Computed values

Crystal; Space group; Case; Theory; Remark; Result; expt.
TaCr3Ag2S8; #166; -; r2SCAN meta-GGA; -; theoretical band gap 0.26 eV; -
2H-silicon carbide; #186; N substituting for Si; the study of a defect in HSE06 (with r2SCAN's lattice and size correction); -; "donor ionisation energy EC − ED calculated with HSE06 1.36 eV; HSE06 defect acceptor level above the VBM 2.05 eV; HSE06 trap depth of the deepest defect level, relative to the nearest band edge 1.36 eV"; -
Tl3BSe3; #11; -; r2SCANh; -; total magnetic moment per atom 0.00 μB/atom; -
(0 1 1)-oriented Ba2GeAs2 surface; #14; -; r2SCAN+rVV10; -; surface formation energy 0.67 J m-2; -
Zn8Mn; #139; -; r2SCAN meta-GGA; -; total magnetic moment per atom 0.00 μB/atom; -
(0 1 0)-oriented Sc3GeS2 surface; #71; -; r2SCAN+rVV10; -; vacuum work function 3.29 eV; -
Ag2Pd3Ba; #65; -; r2SCAN meta-GGA; -; "volumetric mass density 9.11 g/cc; decomposition energy (negative if stable) 8 meV atom⁻¹; cohesion energy 3.71 eV/atom; electronic DOS g(EF) 0.24 per eV per atom"; -
(1 0 0)-oriented TlNb8Ta7C16 surface; #2; -; r2SCAN meta-GGA; -; surface formation energy 1.31 J m-2; -
(1 1 0)-oriented SnZn2SiP4 surface; #82; -; HSE06, as a correction to r2SCAN+rVV10; -; "ionization energy I from DFT-HSE06 5.78 eV; depth of the HSE06 conduction band minimum below the vacuum level 3.85 eV"; -
NbTa5C6; #12; single bismuth impurity atom; r2SCAN meta-GGA; -; "solution energy of Bi relative to its pure element 6.34 eV; bismuth solution energy E_sol at saturation 6.34 eV; misfit volume of Bi 9.6 Å³"; -
(1 0 1)-oriented Hf3NaN4 surface; #12; -; r2SCAN meta-GGA; -; surface formation energy 1.24 J m-2; -
anti-bixbyite zinc nitride; -; interstitial P atom; r2SCAN meta-GGA; with one N atom pushed out of its site, may include the filling of a band; binding energy Eb of one inserted P atom -2.54 eV; -
Zn3CoFe8O16; P-4m2; -; HSE06 hybrid DFT; -; "volumetric mass density 5.29 g/cc; decomposition energy (negative if stable) 3 meV atom⁻¹"; -
TiNiSi-type SnPtLa; -; -; r2SCAN meta-GGA; -; cell volume per atom 24.2 Å³/atom; volume = 23.63 Å³/atom (diffraction)
Sb4Te3Se3; #160; -; r2SCAN+rVV10; -; "volumetric mass density 6.12 g/cc; decomposition energy (negative if stable) 5 meV atom⁻¹; cohesion energy 2.89 eV/atom"; -
Ag2InAlSe4; I-4; -; the study of doping limits (r2SCAN, against HSE06's band edges); -; "lowest Fermi level attainable by p-type doping, referenced to the VBM 0.07 eV; depth of the n-type pinning level below the bottom of the conduction band 0.20 eV"; -
Ba7SnB6O18; #148; -; r2SCAN meta-GGA; -; "degree of elongation of the equilibrium particle shape 1.07; degree of flatness of the equilibrium particle shape 1; proportion of the equilibrium particle surface occupied by the dominant facet type 42 %; Wulff-averaged surface energy 0.78 J m-2; E_form (5 nm NP) -2.822 eV/atom; Wulff shape sphericity Ψ 0.931"; -
aluminium niobate; #109; -; HSE06 hybrid DFT; -; total magnetic moment per atom 0.00 μB/atom; -
lanthanum nitride; #107; -; r2SCAN meta-GGA; -; total magnetic moment per atom 0.00 μB/atom; -
(0001)-oriented La2N surface; #166; -; r2SCAN meta-GGA; -; vacuum work function 3.30 eV; -
(3 2 1)-oriented AlTa3 surface; #223; -; r2SCAN meta-GGA; -; surface formation energy 2.44 J m-2; -
Ga2MoTi3; #164; -; r2SCAN meta-GGA; -; cell volume per atom 15.5 Å³/atom; -
SiSeS; #14; -; r2SCAN+rVV10; -; "volumetric mass density 3.08 g/cc; decomposition energy (negative if stable) 5 meV atom⁻¹; cohesion energy 4.15 eV/atom"; SiSeS (phase not stated): density = 2.67 g/cm³ (orthorhombic, shock-synthesised, X-ray density)
GaZn3Zr2; #166; -; r2SCAN meta-GGA; -; "maximum local magnetic moment 0.58 μB; magnetisation μ0M 0.00 T; absolute spin polarisation at the Fermi level 0.00 %; lowest energy among non-FM spin configurations, referenced to FM -17 meV per magnetic atom"; -